CsLaTe2O8 [P-3m1, #164] / MACE-MPA-0 (machine-learned potential) / mean atomic volume 24 Å3/atom
Ga3VO7 [R3m], -1% biaxial strain in the (11-20) plane / GFN1-xTB (tight binding) / mean atomic volume 12 Å3/atom
PdNiSn4 [P4/mmm, #123], pressure: 2 GPa / r²SCAN / mean atomic volume 21 Å3/atom
V6AlZn [Amm2] / PET-OMat-S (machine-learned potential) / mean atomic volume 14 Å3/atom
ordered InP0.2As0.8 [I-4m2, #119], +1.2% isotropic strain within the (001) plane / GFN1-xTB (tight binding) / mean atomic volume 28 Å3/atom
2H-WS2 [P63/mmc], -4.5% uniaxial strain along [1-100] / LDA / mean atomic volume 17 Å3/atom; vs measured: unstrained WS2 (P63/mmc): volume 17.68 Å³/atom (diffraction)
Cr2N (dichromium nitride) [P63/mmc, #194] / r2SCAN-L / mean atomic volume 9 Å3/atom; vs measured: Cr2N (P-31m): volume 9.97 Å³/atom (diffraction)
Ba4RhAsBrCl [P2/m, #10], uniaxial [010] strain of +2% / r²SCAN / mean atomic volume 36 Å3/atom